Computed values

| Compound | Symmetry | Functional | Result | lab value |
|---|---|---|---|---|
| HoSbO4 | P21/c | r2SCAN shifted to the HSE06 gap | n (λ = 589 nm, E at 30° to a) 1.95; index of refraction at 589 nm for light polarized 38° from the c-axis 1.98; refractive index n_b at 589 nm 1.99 | - |
| Ag3PO4 (silver phosphate) | I-42m, #121 | r2SCAN shifted to the HSE06 gap | ordinary refractive index at 589 nm 1.99; n_c(589 nm) 1.98 | Ag3PO4 (P-43n): refractive index = 1.975 (powder, at 589 nm, grain immersion in index oils); Ag3PO4 (cubic H2_1, P-43n): refractive index = 1.975 (at 589 nm) |
| AcNbO4 | I41/a | r2SCAN shifted to the HSE06 gap | ordinary refractive index at 589 nm 2.05; n_c(589 nm) 2.00 | - |
| MgPb2Br6 | C2/m, #12 | r2SCAN shifted to the HSE06 gap+SOC | index of refraction at 589 nm for light polarized 27° from the c-axis 2.32; refractive index n_b at 589 nm 2.35; n (λ = 589 nm, E at 26° to a) 2.39 | - |
| BiCsSeS | R3m, #160 | r2SCAN shifted to the HSE06 gap+SOC | ordinary refractive index at 589 nm 3.96; n_c(589 nm) 3.22 | - |
| BiSr3As | Pmmn, #59 | r2SCAN+rVV10 shifted to the HSE06 gap | index of refraction along a at a wavelength of 589 nm 3.43; refractive index n_b at 589 nm 3.98; n_c(589 nm) 4.10 | - |
| ZnMnLa2As2O2 | P-4m2, #115 | r2SCAN shifted to the HSE06 gap | ordinary refractive index at 589 nm 3.67; n_c(589 nm) 3.19 | - |
| Rb2GdInO4 | P-3m1 | r2SCAN shifted to the HSE06 gap | ordinary refractive index at 589 nm 1.96; n_c(589 nm) 1.88 | - |
| GaTeF | Pnnm, #58 | r2SCAN+rVV10 shifted to the HSE06 gap | index of refraction along a at a wavelength of 589 nm 2.47; refractive index n_b at 589 nm 2.42; n_c(589 nm) 2.85 | - |
| RhRb2Cl4F2 | C2/m, #12 | r2SCAN+rVV10 shifted to the HSE06 gap | refractive index (589 nm, nearly ⊥ bc plane) 1.24; index of refraction at 589 nm for light polarized 9° from the c-axis 1.71; refractive index n_b at 589 nm 1.82 | - |
| AgLa3GeSe7 | P6_3, #173 | r2SCAN+rVV10 shifted to the HSE06 gap | ordinary refractive index at 589 nm 3.05; n_c(589 nm) 3.01 | - |
| PbMgCd2F8 | P2/m | r2SCAN shifted to the HSE06 gap | n (λ = 589 nm, E at 40° to a) 1.60; index of refraction at 589 nm for light polarized 39° from the c-axis 1.61; refractive index n_b at 589 nm 1.63 | - |